First-principles data

HSE06 predicts that the Fᵢ[0] defect in In₂GaAl₃Sb₆ (P4̄m2) (24-atom supercell) has a calculated largest gap near EF of 0.881 eV and a calculated energy gap between occupied and unoccupied states of 0.000 eV.
AM05 gives Al₄CN₂O (I4̄2m) a calculated largest gap near EF of 1.878 eV and a calculated energy gap between occupied and unoccupied states of 1.878 eV.
LDA predicts that the I_S defect (site 1 of 2) in Cd₂SSe (I2₁2₁2₁) (1-in-8 replacement) has a calculated largest gap near EF of 0.458 eV and a calculated energy gap between occupied and unoccupied states of 0.000 eV.
GW (G0W0 from r2SCAN) gives the Sb_Sn defect in SnS₂ (tin(IV) sulfide) (I4̄2d) (1-in-10 replacement) a calculated largest gap near EF of 1.391 eV and a calculated energy gap between occupied and unoccupied states of 1.234 eV. Measurements on undoped SnS2 (berndtite, P-3m1) find a band gap of 2.1 eV.
HISS gives the V_Sr[0] defect in LiSr₂AgO₄ (P4/mmm) (32-atom supercell) a calculated largest gap near EF of 1.782 eV, a calculated energy gap between occupied and unoccupied states of 0.261 eV, a net μ_spin per cell of 2 Bohr magnetons and a largest local spin magnetic moment μ_spin of 0.237 Bohr magnetons.
SCAN0 predicts that the N_O defect (site 2 of 3) in ZrMoO₅ (C2/c) (doped with 5% nitrogen) (remark: doubtful) has a calculated largest gap near EF of 3.818 eV.
LDA predicts that a neutral O vacancy (site 3 of 5) in Cd5B3O9Cl (Cm) (36-atom cell) has a calculated largest gap near EF of 1.462 eV and a calculated energy gap between occupied and unoccupied states of 1.462 eV.
DD-RSH-CAM predicts that K₂CdGeO₄ (I4̄) has a calculated largest gap near EF of 6.098 eV and a calculated energy gap between occupied and unoccupied states of 6.098 eV.
HSE06 predicts that the Al_B defect in Ag₂B₂MnO₆ (R3̄) (1-in-8 replacement) has a calculated largest gap near EF of 2.248 eV, a calculated energy gap between occupied and unoccupied states of 2.248 eV, a net μ_spin per cell of 12 Bohr magnetons and a largest local spin magnetic moment μ_spin of 3.068 Bohr magnetons.
HSE06 gives the Ge_As defect in In₃GaP₂As₂ (Fmm2) (1-in-8 replacement) (remark: doubtful: the run may have ended in a false, metastable or unconverged electronic or spin state) a calculated largest gap near EF of 0.770 eV.
HSEsol gives epsilon-iron monosilicide (P2₁3) a calculated largest gap near EF of 1.396 eV and a calculated energy gap between occupied and unoccupied states of 1.396 eV. As measured, it has a band gap of 0.07 eV (cubic B20, single crystal, infrared reflectivity).
HISS predicts that Rb₄AuBr₃ (Cmmm) has a calculated largest gap near EF of 3.946 eV and a calculated energy gap between occupied and unoccupied states of 3.946 eV.
HSE06 predicts that the Pt_Ge defect in γ-magnesium orthogermanate (1-in-8 replacement) (remark: doubtful) has a calculated largest gap near EF of 1.381 eV. When Mg2GeO4 (spinel, Fd-3m) is measured, the optical gap is 5.1 eV (film, spectroscopic ellipsometry).
r2SCAN gives the P_N defect in CuBC₄N₄ (copper(I) tetracyanoborate) (P4̄3m) (1-in-16 replacement) a calculated largest gap near EF of 2.819 eV and a calculated energy gap between occupied and unoccupied states of 2.819 eV.
DD-RSH-CAM gives LiH2SeI (Pmma) a calculated largest gap near EF of 5.343 eV and a calculated energy gap between occupied and unoccupied states of 5.343 eV.
DD-r2SCANH gives the V_P[0] defect in AcZn₂PN₄ (I4̄2m) (32-atom supercell) a calculated largest gap near EF of 0.414 eV, a calculated energy gap between occupied and unoccupied states of 0.000 eV, a net μ_spin per cell of 5 Bohr magnetons and a largest local spin magnetic moment μ_spin of 0.852 Bohr magnetons.
r2SCAN gives the Cl_Se defect in Pb₂Sn₂SeTe₃ (P1) (1-in-4 replacement) a calculated largest gap near EF of 0.377 eV and a calculated energy gap between occupied and unoccupied states of 0.000 eV.
r2SCAN gives InAl₃PAs₃ (P3m1) a calculated largest gap near EF of 1.455 eV and a calculated energy gap between occupied and unoccupied states of 1.455 eV.
PBEsol gives Y2Sc4InN7 (R-3m) a calculated largest gap near EF of 0.241 eV and a calculated energy gap between occupied and unoccupied states of 0.241 eV.
HSE06 gives Cd2HgZn3S6 (P3m1) a calculated largest gap near EF of 1.887 eV and a calculated energy gap between occupied and unoccupied states of 1.887 eV.
r2SCAN predicts that Na substituting for Li (site 2 of 3) in Li7TaO6 (R3) (1 in 14) has a calculated largest gap near EF of 4.920 eV and a calculated energy gap between occupied and unoccupied states of 4.920 eV.
BEEF-vdW gives a neutral Ga vacancy (site 1 of 5) in In3Ga5TeSe7 (P3m1) (48-atom cell) a calculated largest gap near EF of 0.288 eV and a calculated energy gap between occupied and unoccupied states of 0.000 eV.
PBEsol+D3 gives the Liᵢ[0] defect in BeHgZn₂Te₄ (I4̄) (32-atom supercell) a calculated largest gap near EF of 0.954 eV and a calculated energy gap between occupied and unoccupied states of 0.000 eV.
HSE06+D3(BJ) predicts that BiSbSe2Te (P-1) has a calculated largest gap near EF of 0.839 eV and a calculated energy gap between occupied and unoccupied states of 0.839 eV. Experimentally, BiSbSe2Te (tetradymite solid solution, R-3m) has a band gap of 0.3 eV (77 K, scanning tunneling spectroscopy).